Computed values

Formula & Symmetry & Case & Theory & Remark & Calculated bandgap [eV] & expt. \\
\hline
tetragonal ordered PbSe$_{0.5}$S$_{0.5}$ & P-4m2, no. 115 & - & HSE06 & - & 0.7 & PbSe0.5S0.5 (alloy, Fm-3m): band gap 0.33 eV (300 K) \\
rhombohedral InAlO$_{3}$ & R-3c, no. 167 & - & HSE06 & - & 3.8 & - \\
rhombohedral PbHgSSe & R3m, no. 160 & - & HSE06@PBE & - & 0.9 & - \\
cubic ordered Ge$_{0.5}$Sn$_{2.5}$N$_{4}$ & F-43m, no. 216 & -3% uniaxial strain along [001] & SCAN & - & 0.8 & - \\
hexagonal TaV$_{2}$N$_{3}$ & P-6m2, no. 187 & - & PBE & - & 0.0 & - \\
triclinic In$_{7}$As$_{3}$PSb$_{3}$ & P1, no. 1 & - & PBE & - & 0.0 & - \\
orthorhombic VWO$_{5}$ & Pmn2$_{1}$, no. 31 & +2.4% biaxial strain in the (001) plane & WC & doubtful: the gap is so narrow that the bands may be crossed or inverted & 0.1 & - \\
HfZrNb2Si8 & Imm2 & - & PBE & - & 0.0 & - \\